Computed values

C54 Al₂Ru, uniaxially strained by -1.5% along [010] / DFT-HSE06 / calculated bandgap 0.6 eV; vs experiment: unstrained Al2Ru (Fddd): band gap 0.3 eV (polycrystal, 95% dense, Arrhenius fit of resistivity above 500 K)
AlInNa₂Se₄ (I-4, No. 82) / MN12-SX / calculated bandgap 2.7 eV